Computed values

| Formula | Space group | Case | Theory | Remark | Result | experiment |
|---|---|---|---|---|---|---|
| tetragonal MgCdGe2As4 | I-4 | at p = 2 GPa | DFT-HSE06 | - | calculated direct band gap 1.227 eV | - |
| hexagonal BaPd2Al3 | P6/mmm | cell parameters taken from BaCu2Al3 | SCAN | - | electronic DOS in a window of about ±0.2 eV centered on the Fermi energy 0.656 states/eV per atom | - |
| KSc2F7 | Cmmm | - | PET-MAD-S 1.6 (machine-learned potential) | - | formation energy from the elements -4.09 eV atom⁻¹ | - |
| Mo6N | P-31m | - | PBEsol+DMFT | - | largest local d moment surviving at long times in the paramagnet 0.093 Bohr magnetons; largest unscreened (instantaneous) d-shell local moment 1.781 Bohr magnetons; QP mass enhancement 1.136 | - |
| trigonal Cd3ZnS3Te | P3m1 | biaxial ε∥ = +3%, (0001) plane | BEEF-vdW | without LO-TO splitting | maximum zone-center phonon frequency (no LO-TO splitting) 295 1/cm | - |
| CuZn5 | R32 | - | DFT-HSE06 | - | formation energy from the elements -0.06 eV atom⁻¹ | - |
| Ni6In5Sn | R32 | +1.5% shear strain between [0001] and [1-100] | PET-OMAD-S (machine-learned potential) | without LO-TO splitting | maximum zone-center phonon frequency (no LO-TO splitting) 232 1/cm | - |
| orthorhombic TiSe2 | Pbcn | - | GFN1-xTB (tight binding) | doubtful: it relaxed to a cell whose proportions differ from the given one's by over 8% | calculated band gap Eg 0.00 eV | TiSe2 (P-3m1): band gap 0.07 eV |
| orthorhombic PNSe | I212121 | - | DFT (LDA) | - | minimum optical phonon frequency ω_min at the Γ point (imaginary modes negative) 52.64 1/cm; ε∞ (isotropic average) 6.216; n_avg (long-wavelength limit, mean over directions) 2.493 | - |
| orthorhombic Be3HgS2Se2 | Fmm2 | - | GW (G0W0 from HSE06) | - | calculated band gap Eg 3.40 eV | - |
| monoclinic NbNi4Ga | C2/m | biaxial ε∥ = +1%, (010) plane | DFT-PBEsol | - | electronic DOS in a window of about ±0.2 eV centered on the Fermi energy 0.702 states/eV per atom; strain energy 1.361 meV atom⁻¹; average in-plane stress (tensile positive) 1.540 GPa | - |
| trigonal HfZr2S2Se4 | P3m1 | biaxial ε∥ = +1.5%, (0001) plane | HSE06+D3(BJ) | - | calculated direct band gap 1.596 eV; strain energy 4.963 meV atom⁻¹; average in-plane stress (tensile positive) 2.256 GPa | - |
| orthorhombic Ir5Pt | Cmmm | - | DFT-PBEsol | - | Debye temperature ΘD from the average sound velocity 418.1 K | - |
| Ta3Nb2W | Cmmm | - | r2SCAN+SOC | - | electronic DOS in a window of about ±0.2 eV centered on the Fermi energy 1.163 states/eV per atom | - |
| cubic LiHfRhPb | F-43m | - | PET-OMAD-S+D3(BJ) (machine-learned potential) | without LO-TO splitting | maximum zone-center phonon frequency (no LO-TO splitting) 380 1/cm | - |
| hexagonal BiCuO2 | P63/mmc | cell parameters taken from YCuO2 | evGW0@r2SCAN | - | calculated band gap Eg 0.89 eV | - |